{"compound": "TaMoVCrC2", "space_group": "P4mm", "method": "MS-PBEl", "volume per atom [Å³/atom]": 11.5}
{"compound": "MgTiZn2", "space_group": "Fm-3m, cubic", "method": "BEEF-vdW", "volume per atom [Å³/atom]": 16.5}
{"compound": "lithium indium ditelluride (LiInTe2)", "space_group": "P-3m1, trigonal", "system": "at 4 GPa", "method": "MACE-MPA-0 (machine-learned potential)", "volume per atom [Å³/atom]": 24.8}
{"compound": "SO2", "space_group": "Aea2", "method": "PET-OMAD-S+D3(BJ) (machine-learned potential)", "volume per atom [Å³/atom]": 16.9, "experiment": "volume 18.45 Å³/atom (143 K, diffraction)"}
{"compound": "Y6AlGaSe4", "space_group": "C2/m, monoclinic", "method": "PET-MAD-S 1.6 (machine-learned potential)", "volume per atom [Å³/atom]": 25.4}
{"compound": "CaSc2Ni3", "space_group": "P4/mmm", "method": "PET-OMat-S (machine-learned potential)", "volume per atom [Å³/atom]": 17.2}
{"compound": "VRuF6", "space_group": "R-3, rhombohedral", "method": "HSE06 hybrid DFT", "volume per atom [Å³/atom]": 12.9}
{"compound": "Hg2TeSe", "space_group": "Pmn21", "method": "PET-OMat-S+D3(BJ) (machine-learned potential)", "volume per atom [Å³/atom]": 29.6}